DFT results

When Ga₂AlN₃ (P3m1) (+1% uniaxial strain along [0001]) is calculated with DD-r2SCANH, the calculated energy band gap is 4.05 eV. In experiments on Ga2AlN3 (alloy, P63mc), the band gap is 4.09 eV (film, photoluminescence peak).
We ran OFR2 on Mg4TaNbN6 (Cm) and found that its directionally averaged hole effective mass (harmonic mean) is 1.816 m_0.
When Ba₂ZnSeO₆ (Fm-3m) is calculated with GGA-PBEsol, the mean atomic volume is 12.5 Å³ per atom.
We ran rVV10 on TaNb₂S₂Se₄ (P3m1) (on the lattice of TaPt2S2Se4) and found that its density of states N(E) averaged over approximately EF ± 0.2 eV is 0.858 states/eV per atom.